[r2SCAN meta-GGA] BiBa2SbO6 in R-3, no. 148: cell volume per atom = 16 Å³/atom; vs experimental value: volume = 15.66 Å³/atom (diffraction)
[r2SCAN meta-GGA] CoS2 in Pa-3, (110) surface: surface energy γ = 0.9 J/m^2
[r2SCAN meta-GGA] MoMnN2 in P6_3/mmc, no. 194: maximum local magnetic moment = 3.92 Bohr magnetons, μ_0M = 0.00 T, energy gain of the FM state over the most stable alternative spin configuration = -169 meV per magnetic atom
[r2SCAN meta-GGA] (0001) InHf3C2 MAX phase surface: surface energy γ = 1.9 J/m^2